PBE predicts that Ta2NbTi2C5 in R3m (under biaxial strain of +0.5% in the (10-10) plane) has a calculated bandgap energy of 0.00 eV.
WC gives Al4GaInP6 in C222 a calculated lowest direct bandgap of 1.461 eV.
PBEsol gives In2GaSb2Bi in Imm2 (remark: doubtful) a Voigt–Reuss–Hill shear modulus of 19.98 GPa, a Hill-averaged Young's modulus of 51.78 GPa, a polycrystalline Poisson's ratio ν (Hill average) of 0.296, a longitudinal sound velocity vl (polycrystalline) of 3.338 km/s, a polycrystalline transverse sound velocity of 1.798 km/s and an elastic Debye temperature θD of 185.1 K.
MACE-MPA-0 (machine-learned potential) predicts that YSb5O12 in R-3m has an E_f of -1.85 eV/atom.
PBE predicts that ordered Li3P0.5As0.5 in P-6m2 (+4.5% biaxial (10-10) strain at constant perpendicular cell length) has an avg. NN distance rNN of 2.573 Å, a shortest bond length from As to its first coordination sphere of 2.512 Å and a maximum first-shell As–neighbour separation r_max of 2.935 Å.
PET-MAD-S 1.6+D3(BJ) (machine-learned potential) gives ordered Cd0.5Zn0.5O in Pmc2_1 (ordering with Pm symmetry, 67% of pairs unlike) a ΔE relative to the P3m1 configuration of -45.13 meV/atom.
GFN1-xTB (tight binding) gives silicon carbide in P3m1 a volume of 12.2 Å³ per atom. Experimentally, SiC (R3m) has a volume of 10.34 Å³/atom (diffraction).
PBEsol gives CdZnS2 in P3m1 a low-frequency dielectric constant of 9.4.
PBE predicts that wurtzite magnesium oxide in P6_3mc (under biaxial strain of +3% in the (11-20) plane) has a low-frequency dielectric constant of 6.5. Experimentally, unstrained MgO (periclase, Fm-3m) has a static permittivity of 9.65 (at 1 MHz).
PBE+U gives LiTi2Cr6O13 in R-3 an E_f of -2.54 eV/atom.
PBEsol gives PtFe6Mn in Cmmm (under 4.5 GPa pressure) a net magnetization of 2.04 Bohr magnetons per atom.
PBE gives Nb3Mo2N5 in C2/m a volume of 10.6 Å³ per atom.
PBE predicts that In2GaPAs2 in P3m1 has a volume of 26.6 Å³ per atom.
PBE+D3(BJ) predicts that VMoSTe3 in P3m1 has an E_f of -0.46 eV/atom.
CHGNet 0.3.0 (machine-learned potential) gives MoW2O9 in P4/mmm a minimum optical phonon frequency ω_min at the Γ point (imaginary modes negative) of -189.2 cm-1.
mBJ gives sodium peroxide in P-62m (under biaxial strain of -1.6% in the (11-20) plane) a calculated bandgap energy of 5.22 eV.